First-principles data

tetragonal ordered PbS<sub>0.5</sub>Se<sub>0.5</sub> (P4/nmm), applied [100]–[001] shear of +1.5% | DFT (LDA) | calculated E<sub>gap</sub> 0.00 eV [lab value: unstrained PbS0.5Se0.5 (alloy, Fm-3m): band gap = 0.33 eV (300 K)]
CuAu-ordered Ga2PAs (P-4m2) | GW (G0W0 from PBE) | calculated E<sub>gap</sub> 1.73 eV [lab value: Ga2PAs (alloy, F-43m): band gap = 2.0 eV (300 K)]
orthorhombic ordered Zr<sub>0.5</sub>Ti<sub>0.5</sub>O<sub>2</sub> (Pmn2<sub>1</sub>) | DFT (r2SCAN) | calculated E<sub>gap</sub> 3.81 eV [lab value: Zr0.5Ti0.5O2 (alloy, Pbcn): band gap = 3.65 eV (diffuse reflectance at room temperature)]
Ga<sub>5</sub>InSeTe<sub>5</sub>, two-dimensional crystal, both in-plane lattice constants changed by +1.5% | HSE06@PBE | calculated E<sub>gap</sub> 1.79 eV